{"formula": "Ca3IrAl3Si2", "sg": "P-62m", "xc": "MACE-MPA-0 (machine-learned potential)", "second-order elastic constant C44 [GPa]": 71.07, "Poisson's ratio (Voigt–Reuss–Hill average)": 0.235, "polycrystalline longitudinal sound velocity [km s⁻¹]": 5.947, "aggregate shear-wave velocity VS [km s⁻¹]": 3.501, "Debye temperature from elastic constants [K]": 426.1}
{"formula": "tetragonal Cu6TaVTe8", "sg": "No. 115", "xc": "DFT (PBEsol)", "hole effective mass (harmonic mean over directions) [m_e]": 0.378, "VRH shear modulus G [GPa]": 22.41, "Young's modulus (Voigt–Reuss–Hill average) [GPa]": 55.68, "second-order elastic constant C11 [GPa]": 66.26, "second-order elastic constant C12 [GPa]": 21.12}
{"formula": "tetragonal Pd2AgZn", "sg": "No. 123", "xc": "BLYP", "remark": "doubtful", "average vF [10⁵ m/s]": 9.931}
{"formula": "orthorhombic MoZr2TiN4", "sg": "No. 65", "xc": "HSE06 hybrid DFT", "average volume per atom [Å³/atom]": 10.8}
{"formula": "monoclinic Rb2SnCd2Te4", "sg": "No. 12", "xc": "HSE06 hybrid DFT", "calculated E_gap [eV]": 1.50}
{"formula": "trigonal SrBi2O6", "sg": "No. 162", "xc": "PET-OMAD-S (machine-learned potential)", "second-order elastic constant C44 [GPa]": 34.37, "Poisson's ratio (Voigt–Reuss–Hill average)": 0.302, "polycrystalline longitudinal sound velocity [km s⁻¹]": 4.233, "aggregate shear-wave velocity VS [km s⁻¹]": 2.256, "Debye temperature from elastic constants [K]": 298.2}
{"formula": "orthorhombic BaZrTe3", "sg": "No. 65", "xc": "MACE-MPA-0 (machine-learned potential)", "average volume per atom [Å³/atom]": 35.5}
{"formula": "double perovskite LiBa2ReO6", "sg": "No. 225", "xc": "DFT (PBEsol)", "average volume per atom [Å³/atom]": 13.1}
{"formula": "Rh3P3I5Cl", "sg": "P31m", "xc": "r²SCAN+D3(BJ)", "highest Γ-point phonon frequency of the simulation cell [cm⁻¹]": 475.0, "E_mix (ref. RhPCl2 and RhPI2, both P3m1) [meV/atom]": 12.10}
{"formula": "trigonal CdLaPt2Al2", "sg": "No. 164", "xc": "HSE06 hybrid DFT", "N(E) within ~0.2 eV of EF [states/eV per atom]": 0.353}
{"formula": "orthorhombic NiO2F", "sg": "No. 20", "xc": "r2SCAN meta-GGA", "remark": "doubtful: two programs disagree under PBEsol", "unit-cell edge length a [Å]": 5.229}
{"formula": "hexagonal Cd3SeTe2", "sg": "No. 186", "xc": "PET-MAD-S 1.6 (machine-learned potential)", "directionally averaged lattice thermal conductivity κL at 300 K [W m⁻¹ K⁻¹]": 2.993, "phonon thermal conductivity perpendicular to the c-axis at 300 K [W m⁻¹ K⁻¹]": 2.981, "lattice thermal conductivity parallel to c (300 K) [W m⁻¹ K⁻¹]": 3.017, "mean phonon thermal conductivity κph at 300 K, excluding phonon-isotope scattering [W m⁻¹ K⁻¹]": 3.031}
{"formula": "alpha-CaF2", "case": "uniaxially strained by -2% along [110]", "xc": "DFT (PBEsol)", "remark": "without LO-TO splitting", "maximum zone-center phonon frequency (no LO-TO splitting) [cm⁻¹]": 327, "measured": "unstrained CaF2 (fluorite, Fm-3m): highest zone-centre phonon 323 cm⁻¹ (single crystal, 300 K, Raman spectroscopy)"}
{"formula": "tetragonal SrMgAl", "sg": "No. 129", "xc": "HSE06 hybrid DFT", "heat of formation [eV atom⁻¹]": -0.15}
{"formula": "Sc2MoB6", "sg": "P6/mmm", "xc": "rSCAN", "remark": "doubtful: it includes the strain energy of another functional's geometry", "heat of formation [eV atom⁻¹]": -0.85}
{"formula": "tetragonal Hf2Ta2CN3", "sg": "No. 99", "xc": "optB88-vdW", "N(E) within ~0.2 eV of EF [states/eV per atom]": 0.325}
{"formula": "tetragonal MnSnAl", "sg": "No. 131", "case": "in the MnGaAl lattice", "xc": "DFT (PBEsol)", "N(E) within ~0.2 eV of EF [states/eV per atom]": 0.599, "spin polarisation in the vicinity of the Fermi level [%]": 14.19, "largest single-site spin moment (m_max) [μ_B]": 1.282}
{"formula": "Ca2SiO4", "sg": "P21/m", "xc": "MACE-MPA-0 (machine-learned potential)", "remark": "without LO-TO splitting", "maximum zone-center phonon frequency (no LO-TO splitting) [cm⁻¹]": 918}
{"formula": "tetragonal LaYPd2", "sg": "No. 123", "xc": "PET-OMat-S (machine-learned potential)", "bulk modulus B [GPa]": 77}
{"formula": "tetragonal MoPtAl2", "sg": "No. 123", "case": "-1% (001) biaxial strain", "xc": "HSE06 hybrid DFT", "average volume per atom [Å³/atom]": 14.4}
{"formula": "D022-Mn3Ga", "case": "+2% [001] uniaxial strain, lateral dimensions fixed", "xc": "r2SCAN meta-GGA", "net spin moment [μ_B/atom]": 0.51, "measured": "unstrained Mn3Ga (tetragonal D0_22, I4/mmm): saturation moment per atom 0.25 μB (approximate value)"}
{"formula": "stannite-type Cu2CdSiTe4", "xc": "HSE06 hybrid DFT", "average volume per atom [Å³/atom]": 28.3}
{"formula": "CsKNaAs", "sg": "P-3m1", "xc": "DFT (PBEsol)", "second-order elastic constant C33 [GPa]": 11.60, "second-order elastic constant C44 [GPa]": 9.63, "Poisson's ratio (Voigt–Reuss–Hill average)": 0.231, "polycrystalline longitudinal sound velocity [km s⁻¹]": 2.730, "aggregate shear-wave velocity VS [km s⁻¹]": 1.614, "Debye temperature from elastic constants [K]": 162.1}
{"formula": "chalcopyrite-type ZnSiP2", "case": "uniaxially strained by -2% along [110]", "xc": "vdW-DF2", "calculated E_gap [eV]": 1.69, "measured": "unstrained ZnSiP2 (I-42d): band gap 2.07 eV (experimental pseudodirect gap quoted from Landolt-Börnstein)"}